Simulation summary

When YAgTe2 (P-421m) is calculated with DD-RSH-CAM with spin-orbit coupling, the computed band-gap energy is 1.5 eV.
We ran DD-r²SCANH with spin-orbit coupling on BeCd3Se4 (P-43m) and found that its computed band-gap energy is 2.4 eV.
We ran DD-r²SCANH with spin-orbit coupling on Zr2SrO5 (Pnma) and found that its computed band-gap energy is 6.8 eV.
Experiment gives MgSnN2 (alloy, Fm-3m) a band gap of 2.3 eV. We ran HSE06 hybrid DFT on MgSnN2 (Pna21) and found that its computed band-gap energy is 2.3 eV.
We ran HSE06 hybrid DFT on KCuSe (P63/mmc) and found that its computed band-gap energy is 1.4 eV.
When PrIO5 (C2/c) is calculated with DD-RSH-CAM (remark: 4f levels left out), the computed band-gap energy is 5.0 eV.
When Ni25Si9 (P3) (no spin) is calculated with r2SCAN meta-GGA, the computed band-gap energy is 0.0 eV.
When Bi4Sb2Te3 (P-3m1) is calculated with HSE06 hybrid DFT, the computed band-gap energy is 0.5 eV.
We ran HSE06 hybrid DFT on HgAu2GeSeS3 (Cm) and found that its computed band-gap energy is 1.1 eV.
We ran HSE06 hybrid DFT on Mn2Sr3O6 (I4/mmm) and found that its computed band-gap energy is 2.6 eV.
When Pr11Ni4In9 (Cmmm) is calculated with r²SCAN+rVV10 (remark: 4f levels left out), the computed band-gap energy is 0.0 eV.
We ran HSE06 hybrid DFT on BeZnSe2 (P-4m2) and found that its computed band-gap energy is 3.5 eV.
When MgSiAs2 (I-42d) is measured, the optical gap is 1.83 eV (at an unstated temperature). We ran G0W0 with spin-orbit coupling on chalcopyrite MgSiAs2 (I-42d) and found that its computed band-gap energy is 2.1 eV.
When AlSc2Te (Cmcm) is calculated with r2SCAN meta-GGA, the computed band-gap energy is 0.0 eV.
When CrKO2 (P63/mmc) is calculated with HSE06 hybrid DFT, the computed band-gap energy is 4.9 eV.
When LuBi8In7O24 (P1) is calculated with r²SCANh, the computed band-gap energy is 4.2 eV.
We ran HSEsol on ordered MgSe0.5S0.5 (P-4m2) and found that its computed band-gap energy is 3.7 eV.
We ran HSE06 hybrid DFT on Nd6Ge3Se14 (P3) (remark: 4f levels left out) and found that its computed band-gap energy is 1.7 eV.
We ran r²SCANh on Sn15Mg16SiO48 (R3) and found that its computed band-gap energy is 4.4 eV.
We ran HSEsol on In31BiTe32S16 (Cm) and found that its computed band-gap energy is 1.6 eV.
When Mo4Sr7O19 (C2/m) is calculated with r2SCAN meta-GGA, the computed band-gap energy is 2.5 eV.
When Ca11MgO12F12 (P1) is calculated with HSE06 hybrid DFT, the computed band-gap energy is 5.6 eV.
We ran HSE06 hybrid DFT on SmLiS2 (R-3m) (remark: 4f levels left out) and found that its computed band-gap energy is 2.7 eV.
We ran HSE06 hybrid DFT on TaTiHoO6 (P21/c) (remark: 4f levels left out) and found that its computed band-gap energy is 5.2 eV.
We ran HSE06 hybrid DFT on TcIn31Te16S32 (P1) and found that its computed band-gap energy is 1.7 eV.
We ran GW (G0W0@r²SCAN) on BiAl2P (I-42d) (start: r²SCAN) and found that its computed band-gap energy is 1.7 eV.
We ran HSE06 hybrid DFT on Cu2Y7Te2 (Imm2) and found that its computed band-gap energy is 0.0 eV.
When Ir4Ge5 (P-4c2) is calculated with HSE06 hybrid DFT, the computed band-gap energy is 0.4 eV.
We ran DD-r²SCANH with spin-orbit coupling on orthorhombic perovskite ZrCaO3 and found that its computed band-gap energy is 6.7 eV.
When Rb2TeO3 (C2/m) is calculated with HSE06 hybrid DFT, the computed band-gap energy is 4.8 eV.
We ran HSE06 hybrid DFT on TiBa2O4 (I4/mmm) and found that its computed band-gap energy is 3.3 eV.
We ran HSE06 hybrid DFT on CaSiO3 (P21/c) and found that its computed band-gap energy is 6.8 eV.